[DFT-HSE06] Te2As2Se, two-dimensional structure: computed largest energy gap near the Fermi level = 1.178 eV, computed energy gap between occupied and unoccupied states = 1.178 eV
[DD-r2SCANH] Cu3PS4 [Pmn21], Hf substituting for Cu (site 1 of 2), 1 in 12 (remark: doubtful): computed largest energy gap near the Fermi level = 0.475 eV
[evGW0@PBEsol] CsAuTe [Pmma], neutral Cs-on-Au antisite, 24-atom cell: computed largest energy gap near the Fermi level = 2.398 eV, computed energy gap between occupied and unoccupied states = 2.398 eV
[DFT-HSE06] Na2AgSbBr6 [R3], neutral vacancy on the Br sublattice (V_Br) (site 2 of 2), supercell of 30 atoms: computed largest energy gap near the Fermi level = 1.440 eV, computed energy gap between occupied and unoccupied states = 1.440 eV, total spin moment per cell = 1 μB, largest on-site spin moment = 0.427 μB
[PBE0] bismuth tantalate [P-1], Nb-on-Bi substitution (Nb_Bi) (site 1 of 2), 1/4 substitution: computed largest energy gap near the Fermi level = 2.300 eV, computed energy gap between occupied and unoccupied states = 2.268 eV, total spin moment per cell = 2 μB; vs observed: undoped BiTaO4 (P-1): band gap = 3.06 eV (powder, UV-vis diffuse reflectance)
[DFT-HSE06] wurtz-stannite Cu2MnSiSe4: computed largest energy gap near the Fermi level = 1.876 eV, computed energy gap between occupied and unoccupied states = 1.876 eV, largest on-site spin moment = 4.545 μB
[DFT-HSE06] β-tellurium trioxide, Ca-on-Te substitution (Ca_Te), 1/8 substitution: computed largest energy gap near the Fermi level = 0.952 eV, computed energy gap between occupied and unoccupied states = 0.000 eV, total spin moment per cell = 4 μB, largest on-site spin moment = 0.513 μB; vs observed: undoped TeO3 (VF3-type rhombohedral (phase I, beta-TeO3), R-3c): band gap = 3.25 eV (powder)
[HISS] ScIn6GaN8 [C2/m]: computed largest energy gap near the Fermi level = 2.070 eV, computed energy gap between occupied and unoccupied states = 2.070 eV
[sX-LDA] Mg2InSbN4 [Pmn21], Au-on-Mg substitution (Au_Mg), 1/8 substitution (remark: doubtful): computed largest energy gap near the Fermi level = 0.852 eV
[DFT-HSE06] geikielite (magnesium titanate) [R-3], Fe-on-Mg substitution (Fe_Mg), 1/8 substitution (remark: doubtful): computed largest energy gap near the Fermi level = 2.404 eV; vs observed: undoped MgTiO3 (geikielite, R-3): band gap = 3.7 eV
[SCAN+rVV10] Ga5AlP6 [Pmm2]: computed largest energy gap near the Fermi level = 1.812 eV, computed energy gap between occupied and unoccupied states = 1.812 eV
[HSEsol] RhTe6Br3 [R-3c], I-on-Br substitution (I_Br), 1/12 substitution: computed largest energy gap near the Fermi level = 1.726 eV, computed energy gap between occupied and unoccupied states = 1.726 eV
[DD-RSH-CAM] PNF2 [Cmc21]: computed largest energy gap near the Fermi level = 10.77 eV, computed energy gap between occupied and unoccupied states = 10.77 eV
[DFT-HSE06] Mg2SiO4 [Cmc21], Mn substituting for Mg (6-fold site), 1 in 12: computed largest energy gap near the Fermi level = 4.889 eV, computed energy gap between occupied and unoccupied states = 4.889 eV, total spin moment per cell = 5 μB, largest on-site spin moment = 4.266 μB; vs observed: undoped Mg2SiO4 (forsterite, Pnma): band gap = 8.8 eV
[vdW-DF-cx] double perovskite strontium aluminum tantalate [Fm-3m]: computed largest energy gap near the Fermi level = 3.607 eV, computed energy gap between occupied and unoccupied states = 3.607 eV
[r2SCAN+rVV10] chalcopyrite AgInS2 [I-42d]: computed largest energy gap near the Fermi level = 0.775 eV, computed energy gap between occupied and unoccupied states = 0.775 eV; vs observed: band gap = 1.9 eV (chalcopyrite)